GW (G₀W₀@r2SCAN) gives ilmenite zinc metastannate (at 10 gigapascals) a theoretical direct gap Eg,dir of 3.978 eV. Experimentally, ZnSnO3 (R-3) at ambient pressure has an optical gap of 3.7 eV (at an unstated temperature, by optical absorption).
r2SCAN+rVV10 gives Cu2TiSe2Te [Imm2, #44] (lattice parameters set to Cu2SnSe2Te values) a theoretical direct gap Eg,dir of 0.631 eV.
HSE12 predicts that ilmenite-type ZnSiO3 [R-3] (+1% biaxial strain in the (10-10) plane) has a theoretical direct gap Eg,dir of 6.473 eV.
HSE gives In5AlP4Sb2 [Cm, #8] ([010] axis strained uniaxially by +0.5%) a theoretical direct gap Eg,dir of 0.472 eV.
rSCAN predicts that Rb2SiSb2 [Ibam] has a theoretical direct gap Eg,dir of 1.019 eV.
SCAN gives CsKSe [P4/nmm] a theoretical direct gap Eg,dir of 2.518 eV.
GLLB-SC predicts that chalcopyrite zinc germanium phosphide ([110] axis strained uniaxially by +3%) has a theoretical direct gap Eg,dir of 1.837 eV. As measured, unstrained ZnGeP2 (chalcopyrite, I-42d) has a smallest direct gap of 2.37 eV (300 K, A transition, pseudodirect material).
evGW0@r2SCAN gives ordered Cd0.75Zn0.25Se0.25Te0.75 [P3m1, #156] a theoretical direct gap Eg,dir of 1.542 eV.
r2SCAN+D3(BJ) gives C10H4N2S2 [P2_1/c, #14] ((010) plane strained biaxially by +1%) a theoretical direct gap Eg,dir of 2.029 eV.
rVV10 predicts that bromine [Cmce, #64] (at 4 gigapascals) has a theoretical direct gap Eg,dir of 1.314 eV.
LDA gives CaCdO2 [P4/nmm, #129] a theoretical direct gap Eg,dir of 1.788 eV. Experiment gives Cd0.5Ca0.5O (alloy, Fm-3m) an optical gap of 2.83 eV.
HSE06+D3(BJ) predicts that C6H4S4 [P2_1/c, #14] (at 1.5 gigapascals) has a theoretical direct gap Eg,dir of 2.017 eV.
rev-vdW-DF2 gives tungsten disulfide [P-6m2, #187] ((0001) plane strained biaxially by +0.75%) a theoretical direct gap Eg,dir of 1.721 eV. In experiments on unstrained WS2 (P63/mmc), the smallest direct gap is 1.97 eV (spectroscopic ellipsometry).
HSE06+D3(BJ) gives zinc aluminum selenide [R-3m, #166] a theoretical direct gap Eg,dir of 2.136 eV. In the lab, ZnAl2Se4 (I-4) shows a band gap of 3.5 eV (single crystal, 298 K).
DD-RSH-CAM predicts that Ba2AuO2Br [R-3m, #166] has a theoretical direct gap Eg,dir of 5.010 eV.
HSE predicts that CsBaI3 [Cmcm, #63] has a theoretical direct gap Eg,dir of 4.879 eV.